| compound | space group | case | measured | functional | remark | result |
|---|---|---|---|---|---|---|
| trigonal TaNb₂SiC₄ | P3m1 | - | - | PET-OMat-S (machine-learned potential) | - | Hill shear modulus 55.71 GPa; modulus of elasticity (Hill average) 152.3 GPa; C11 276.2 GPa; C12 129.9 GPa; C13 140.6 GPa; C33 350.4 GPa |
| beta-NaS | - | under biaxial strain of +3% in the (0001) plane | unstrained NaS (R-3m): volume = 26.23 Å³/atom (diffraction) | DFT (PBEsol) | - | volume per atom 22.6 Å³/atom |
| tetragonal MnPtCu₂ | I4/mmm | - | - | BLYP | - | N(E) within ~0.2 eV of EF 0.425 states/eV per atom; mean carrier speed at the Fermi energy 5.688 10⁵ m/s; spin polarization P close to the Fermi level -19.45 %; largest atomic spin magnetic moment 3.632 μ_B |
| cubic ZrAuGa | F-43m | - | - | DFT (PBEsol) | doubtful | static dielectric constant ε0 25.1 |
| Li2LaAlO4 | I-42m | - | - | DFT (PBEsol) | without LO-TO splitting | maximum zone-center phonon frequency (no LO-TO splitting) 685 cm^-1 |
| orthorhombic Ag₂O₃ | Fdd2 | ε_[001] = -1.5%, uniaxial | - | HSE06 hybrid DFT | - | largest Ag–ligand distance in the first coordination shell 2.041 Å; strain averaged over the two transverse directions 0.389 % |
| kesterite-type Cu₂NiSnS₄ | - | - | - | DFT-LDA | - | magnetic moment per atom 0.12 μB/atom |
| tetragonal Ba₂Sc₂P₂C | I4/mmm | - | - | r2SCAN meta-GGA | - | softest optical mode frequency at q = 0 (negative if unstable) 75.08 cm^-1 |